## monoclinic Ca2 Cl2 O2 [C2/m, #12]
optB86b-vdW results
formation energy per atom: -2.41 eV atom⁻¹

## Tl2SrF4 [I4/mmm]
vdW-DF-cx results
volume: 19.7 Å³ per atom

## lithium–oxygen complex in Al3Ga33N36
VASP (PBE+U) results
defect level above the VBM: 0.9980 eV
energy barrier for hole capture: 0.110 eV
common logarithm of the hole capture coefficient Ch: -5.88 cm³/s
peak temperature in deep level transient spectroscopy: 419 K

## monoclinic F18 O19 Pb4 Sc16 [C2, #5]
HSE06+D3 results
total magnetic moment per atom: 0.00 μ_B/atom

## tetragonal actinium palladium phosphide (AcPd2P2) [I4/mmm, #139]
DFT (r2SCAN) results
density: 8.94 g/cc
energy relative to the most stable decomposition products: 6 meV per atom
atomisation energy per atom: 4.73 eV atom⁻¹
total density of states (TDOS) at EF: 0.29 per eV per atom

## La2Ti2O7 [Cmc21]
a learned potential, on slabs that it relaxed and DFT didn't results
weighted surface energy ⟨γ⟩ from the Wulff construction (slabs optimised with an ML potential, not with DFT): 1.19 J m⁻²
relative area of the predominant {hkl} family on the equilibrium crystal shape (ECS), from MLIP-optimized slabs without DFT reoptimization: 39 %
flatness of the equilibrium crystal shape from slabs relaxed with a machine-learning potential rather than DFT: 1.48
elongation of the Wulff construction from slabs optimized with a machine learning interatomic potential but not with DFT: 1.08
ECS sphericity from MLFF-relaxed slabs without DFT relaxation: 0.87

## BN: monolayer hexagonal BN with 3 C and 1 O added, and 3 B removed, structure 0f2aa3
Our DFT code (PBEsol) results
energy relative to the starting structure: -4.53 eV

## Pb2LaF7 [Imm2]
DFT (r2SCAN) results
density: 7.24 g/cc
energy relative to the most stable decomposition products: 48 meV per atom

## 4H-SiC grown at T = 2100 °C with anion share 1 and doped with Al to 10^20.1 cm^-3
HSE06 defect energies in mass action results
log₁₀ of the hole density in cm⁻³: 19.06
log10 of the compensating charge density in cm⁻³: 17.04
chemical potential excess over saturation: -0.0848 eV

## Au/Pd(100) (T = 350 K, F = 0.1 ML/s)
VASP (PBE) results
E_diff (terrace): 0.601 eV
step-descent barrier: 0.497 eV
log10 of the number of islands per cm²: 12.55
bare seed fraction at 1 ML: 2.57 %
fraction of atoms that exchange places with seed atoms: 0.0 %

## Y-doped Ir Σ5(310) grain boundary
VASP (PBEsol) results
GB energy: -0.125 J m⁻²
grain-boundary segregation energy E_seg: -2.87 eV per solute
embrittling potency: 0.179 eV per solute
segregation energy of the most weakly bound solute: -2.87 eV

## monoclinic B2 Na4 O5 [C2/c, #15]
DFT (r2SCAN) results
volume: 13.2 Å³ per atom
measured: volume 11.42 Å³/atom (diffraction)